Simulation summary

Sc2Ge2S7 (space group C2/m)
functional: HLE16
hole effective mass mh* harmonically averaged over directions: 1.007 m_0

Ba2InTe4 (space group P21/m, No. 11), biaxial ε∥ = +1%, (001) plane
functional: DFT-r2SCAN
distance from Ba to its farthest first-shell neighbor: 4.269 Å
εzz (z normal to the (001) plane): -0.811 %

La2Rh2PdSn3 (space group Amm2, No. 38), biaxial ε∥ = +1%, (001) plane
functional: DFT-r2SCAN
V/N: 23.8 Å³/atom

Mo2VReTe8 (space group Imm2, No. 44), biaxial ε∥ = -2%, (010) plane
functional: DFT-HSE06
calculated Eg: 1.09 eV

C4H10Se (space group P1, No. 1)
functional: HSE06+D3(BJ)
calculated Eg: 4.66 eV

TiSiC2 (space group P63mc), on the lattice of HfSiC2
functional: DFT-PBEsol
lowest q = 0 optical phonon frequency ν_opt (minus sign if imaginary): 94.08 cm⁻¹

nickeline (NiAs), biaxial ε∥ = +2.25%, (0001) plane
functional: DFT-PBEsol
V/N: 14.2 Å³/atom
measured: unstrained NiAs (P63/mmc): volume = 14.07 Å³/atom (diffraction)

CsMnO2 (space group Fd-3m)
functional: r2SCAN+rVV10
net spin moment: 1.00 Bohr magnetons per atom

In2BP2As (space group I-4m2)
functional: PET-OMat-S (machine-learned potential)
formation energy: 0.09 eV/atom

ZrN (space group P63/mmc, No. 194)
functional: DFT-PBEsol
V/N: 11.8 Å³/atom
measured: ZrN (Fm-3m): volume = 11.99 Å³/atom (diffraction)

MgPtNiIn (space group F-43m)
functional: rSCAN
DOS near EF (about ±0.2 eV): 0.495 states/eV per atom
average Fermi velocity: 6.927 10⁵ m/s

Nb2NiSb (space group P21/m), on the lattice of Nb2NiAs
functional: DFT-PBEsol
DOS near EF (about ±0.2 eV): 0.616 states/eV per atom
VRH shear modulus G: 73.39 GPa
isotropic Young's modulus in the Voigt–Reuss–Hill (VRH) scheme: 203.0 GPa
Poisson's ratio νH in the Hill approximation: 0.383
longitudinal sound speed in the polycrystalline material: 6.194 km/s
transverse elastic wave velocity in the polycrystal: 2.698 km/s

ordered Sn0.5Si0.125Ge0.375 (space group R3m, No. 160), uniaxially strained by +0.75% along [0001]
functional: DFT-r2SCAN
V/N: 28.6 Å³/atom

Mn5Al6 (space group Immm, No. 71)
functional: DFT-HSE06
DOS near EF (about ±0.4 eV): 0.283 states/eV per atom
spin polarisation near the Fermi level: -35.91 %
maximum atom-resolved spin moment: 3.942 μ_B

TiSeS4 (space group P2/m, No. 10), biaxial ε∥ = -1.2%, (100) plane
functional: r2SCAN+D3(BJ)
V/N: 19.9 Å³/atom

PtPdGe2 (space group Pmn21)
functional: DFT-HSE06
DOS near EF (about ±0.2 eV): 0.235 states/eV per atom

CSe2 (space group Pa-3, No. 205)
functional: DFT-HSE06
average electron effective mass: 1.63 m_0

Ta6C (space group P-31m, No. 162)
functional: DFT-PBEsol
DOS near EF (about ±0.2 eV): 0.831 states/eV per atom

Ta3Ni4 (space group I4/mmm, No. 139), [100] axis strained by +2%, remaining dimensions unchanged
functional: TM
calculated Eg: 0.00 eV

KNbO3 (space group Pm-3m, No. 221), under an applied pressure of 8 GPa
functional: WC
V/N: 12.2 Å³/atom
measured: KNbO3 (P4mm) at ambient pressure: volume = 12.98 Å³/atom (diffraction)

KAlSiO4 (space group I-4), -1.5% biaxial strain in the (001) plane
functional: DFT-HSE06
V/N: 15.2 Å³/atom
measured: unstrained KAlSiO4 (P63): volume = 14.35 Å³/atom (diffraction)

AgZnGaSe3 (space group Cm, No. 8)
functional: MACE-MPA-0 (machine-learned potential)
V/N: 25.2 Å³/atom

Ti2NiCd5 (space group I4/mmm, No. 139)
functional: MACE-MPA-0 (machine-learned potential)
formation energy: 0.04 eV/atom

MgV2ZrO6 (space group R3, No. 146), alternating spin-up and spin-down (0001) planes
functional: DFT-HSE06
net spin moment: 0.00 Bohr magnetons per atom